WC gives cubic Laves phase ZrFe2 a total magnetic moment per atom of 1.00 μB/atom. Measurements on it find a saturation moment per atom of 1.07 μB (C15).

PBEsol predicts that ordered In0.5Ga0.5Sb (space group P63mc) (at 2 GPa) has a calculated electronic band gap of 0.00 eV. Experiment gives In0.5Ga0.5Sb (alloy, F-43m) at ambient pressure a band gap of 0.34 eV.

PBE gives Sc2InN3 (space group I4/mmm) (-2.25% uniaxial strain along [001]) a calculated E_g^dir of 0.581 eV.

PET-OMat-S (machine-learned potential) predicts that ordered Sn0.25Si0.25Ge0.5 (space group P31m) (+3% biaxial strain in the (0001) plane) has a strain energy of 17.94 meV/atom and an average of the two in-plane principal stresses (tension taken as positive) of 3.497 GPa.

GFN1-xTB (tight binding) predicts that rock-salt vanadium monocarbide (space group Fm-3m) has an atomic volume of 8.8 Å^3/atom. Experimentally, VC (Fm-3m) has a volume of 9.14 Å³/atom (diffraction).

r2SCAN predicts that a sheet of gallium monosulfide (on the lattice of GaSe) has a calculated electronic band gap of 1.91 eV.

LDA predicts that Cr3Co3Ir2 (space group P-6m2) (+1.6% biaxial strain in the (0001) plane) has a strain perpendicular to the (0001) plane of -1.019 %.

PBE predicts that Zn2SSe (space group P-4m2) (+3% biaxial strain in the (001) plane, other dimensions held) (remark: doubtful) has an ε(0) of 11.2.